DFT results

When the (11-20) surface plane of rhombohedral gold aluminum telluride AuAlTe2 (R3m) (4.5 Å thin film) is calculated with vdW-DF-cx, the theoretical bandgap energy is 2.0 eV.
We ran DFT-LDA on a sheet of WMoTe4 (C2/m) (1 layer) and found that its theoretical bandgap energy is 1.1 eV.
When the (110) surface plane of stishovite (silica) (P4_2/mnm) (5.9 Å thin film) is calculated with DFT-LDA, the theoretical bandgap energy is 4.1 eV. In the lab, bulk SiO2 (P42/mnm) shows an optical gap of 8.75 eV (single crystal, 290 K, optical absorption threshold).
When the (001) surface of HfGeO4 (I41/a) (7.9 Å film) is calculated with r²SCAN, the theoretical bandgap energy is 4.0 eV.
We ran DFT-LDA on a sheet of WMoSe4 (Cc) (2 layers) and found that its theoretical bandgap energy is 1.1 eV. In experiments on Mo0.5W0.5Se2 (monolayer, P63/mmc), the optical gap is 1.57 eV (monolayer, 300 K, photoluminescence).
When alpha-cristobalite-like carbon dioxide (P4_12_12) is calculated with r2SCAN+D3(BJ), the theoretical bandgap energy is 7.5 eV.
When a (010)-oriented slab of vanadium(V) oxide (V2O5) (around 12 angstroms thick, outermost oxygen swapped out for sulfur) is calculated with HSE, the theoretical bandgap energy is 2.1 eV.
When the (100) surface of BaPtSi3 (I4mm) (8.8 Å film) is calculated with WC, the theoretical bandgap energy is 0.0 eV. Experiment gives bulk BaPtSi3 (BaNiSn3 type, I4mm) a band gap of 0 eV (a metal, no gap).
We ran HSE06@PBE on rhombohedral ordered Mg2Si0.5Ge0.5 (R-3m) and found that its theoretical bandgap energy is 0.6 eV.
We ran HSE06+D3(BJ)-ATM on baddeleyite-type titanium dioxide and found that its theoretical bandgap energy is 3.9 eV. As measured, TiO2 (anatase, I41/amd) has a band gap of 3.25 eV.
When the (010) surface plane of orthorhombic yttrium scandium indium nitride YScInN3 (Imm2) (9.5 Å thin film) is calculated with r2SCAN+D3(BJ)-ATM, the theoretical bandgap energy is 1.6 eV.
We ran r²SCAN on the (001) surface of tetragonal scheelite BiVO4 (I41/a) (11.6 Å film) and found that its theoretical bandgap energy is 2.5 eV.
When orthorhombic iron tantalum vanadium oxide Fe2TaVO8 (Amm2) is calculated with SCAN, the theoretical bandgap energy is 0.9 eV.
When the (100) surface of In2GaP3 (Imm2) (6.1 Å film) is calculated with GGA-PBE, the theoretical bandgap energy is 0.6 eV.
We ran optB86b-vdW on the (110) surface plane of cubic intermetallic LiIn (Pm-3m) (4.7 Å thin film) and found that its theoretical bandgap energy is 0.0 eV.
We ran HSE06@PBE on the (0001) surface plane of trigonal tin dioxide (SnO2) (P3_121) (6.4 Å thin film) and found that its theoretical bandgap energy is 2.9 eV. In experiments on SnO2 (phase not stated), the band gap is 3.5 eV (approximate value, undoped n-type).
We ran WC on the (110) surface plane of B2 CoFe (12.1 Å thin film) and found that its theoretical bandgap energy is 0.0 eV. In experiments on bulk CoFe (phase not stated), the band gap is 0 eV (metallic, no gap).
When monoclinic Bi4 I4 S3 Se1 (Pm) is calculated with GGA-PBEsol, the theoretical bandgap energy is 1.5 eV.
When trigonal C1 K2 Sn2 Te1 (P3m1) is calculated with GGA-PBEsol, the theoretical bandgap energy is 0.0 eV.
When an atomically thin sheet of Hf1 S1 Se1 is calculated with HSE, the theoretical bandgap energy is 1.5 eV.
We ran MS2 on an atomically thin sheet of hexagonal Re1 S1 Te1 (P6_3mc) (2-layer slab) and found that its theoretical bandgap energy is 0.0 eV.
When the (11-20) surface plane of trigonal ordered GaP0.5As0.5 (P3m1) (7.9 Å thin film) is calculated with GGA-PBE, the theoretical bandgap energy is 1.6 eV. Experiment gives bulk GaP0.5As0.5 (alloy, F-43m) a band gap of 2.05 eV.
We ran vdW-DF on an atomically thin sheet of trigonal yttrium monobromide (YBr) (P-3m1) (2-layer slab) and found that its theoretical bandgap energy is 0.0 eV.
When Ca8Bi4SO (Cmmm) is calculated with GGA-PBEsol, the theoretical bandgap energy is 0.8 eV.
We ran PBE0@PBE on rhombohedral Sb2 Se1 Te2 (R3m) and found that its theoretical bandgap energy is 0.6 eV. Measurements on Sb2 Se1 Te2 (alloy, R-3m) find a band gap of 0.38 eV (4.2 K, infrared transmission).
When trigonal gallium aluminum arsenide Ga2AlAs3 (P3m1) is calculated with r2SCAN+D3(BJ), the theoretical bandgap energy is 1.2 eV.
When a (110)-oriented slab of indium antimonide (InSb) (around 9 angstroms thick, outermost antimony swapped out for arsenic) is calculated with HSE, the theoretical bandgap energy is 1.1 eV.
We ran DFT-LDA on the (110) surface plane of orthorhombic intermetallic IrNi2Au (Pmmm) (8.7 Å thin film) and found that its theoretical bandgap energy is 0.0 eV.
We ran r²SCAN on the (100) surface plane of tetragonal strontium palladium phosphide SrPd2P2 (I4/mmm) (8.4 Å thin film) and found that its theoretical bandgap energy is 0.0 eV. Measurements on bulk SrPd2P2 (ThCr2Si2 type, I4/mmm) find a band gap of 0 eV (a metal, no gap).
We ran HSE06@PBE on monoclinic ordered Ga0.8Al0.2As0.2P0.4Sb0.4 (Cm) and found that its theoretical bandgap energy is 1.0 eV.
We ran GLLB-SC on an atomically thin sheet of α-germanium monosulfide (3-layer slab) and found that its theoretical bandgap energy is 2.3 eV. Experiment gives GeS (Pnma) a band gap of 1.6 eV (nanostructure, 60 layers, absorption edge).
We ran HSE06@PBE on an atomically thin sheet of orthorhombic thallium(I) iodide (TlI) (Cmcm) (3-layer slab) and found that its theoretical bandgap energy is 2.7 eV. Measurements on bulk TlI (Cmcm) find a band gap of 2.8 eV.